CuSnO₂ in P4mm, atomically thin sheet, 2L
functional: r²SCAN
remark: doubtful
D(E) averaged from about 0.2 eV below to about 0.2 eV above EF: 0.240 states/eV per atom

scheelite strontium tungsten oxide(001) surface in I4₁/a, 5.9 Å thin film
functional: r²SCAN
ionization energy: 7.38 eV

ordered Ge₀.₅Si₂.₅N₄ in I4̄, point defect S(N) (next to 1 Ge and 2 Si), 12.5% S substitution
functional: mBJ
calculated widest DOS gap near the Fermi level EF: 1.482 eV
calculated E_LUMO − E_HOMO: 0.000 eV

VTiO₄(010) surface in Cmmm, 6.6 Å thin film
functional: vdW-DF2
electron affinity χ: 5.49 eV

MnFe2Ni3 in Pmmm, (110) surface, 4.0 Å film
functional: PBEsol
D(E) averaged from about 0.2 eV below to about 0.2 eV above EF: 0.847 states/eV per atom
spin polarisation near the Fermi level: -59.47 %
largest local magnetic moment (spin contribution): 3.479 Bohr magnetons

AgSbO3 in P4/mbm
functional: MACE-MPA-0 (machine-learned potential)
volume per atom: 12.6 Å3/atom
lab value: AgSbO3 (Fd-3m): volume = 13.44 Å³/atom (298 K, diffraction)

double perovskite IrCaBa₂O₆, point defect La(Ba), 1 of 6 replaced
functional: LDA
remark: doubtful
D(E) averaged from about 0.4 eV below to about 0.4 eV above EF: 0.648 states/eV per atom

ordered Sc₀.₇₅In₀.₂₅N in R3̄m, point defect Ge(In), 1 of 4 replaced
functional: PET-OMAD-S (machine-learned potential)
energy of substitution: 0.42 eV

GaAl₂InAs₃Sb(010) surface in Cm, 6.2 Å thin film
functional: PET-OMAD-S (machine-learned potential)
surface formation energy: 0.63 J m-2

WHfO₄ in Pc
functional: PBE
heat of formation: -2.52 eV atom⁻¹

MgCdS2 in P3m1, (11-20) surface, 6.1 Å film
functional: HSE06@PBE
calculated energy band gap: 3.52 eV

L12 Fe3Ni in Pm-3m
functional: PBEsol
D(E) averaged from about 0.2 eV below to about 0.2 eV above EF: 1.416 states/eV per atom
average Fermi velocity: 2.594 10⁵ m/s
spin polarisation near the Fermi level: 16.14 %
largest local magnetic moment (spin contribution): 1.814 Bohr magnetons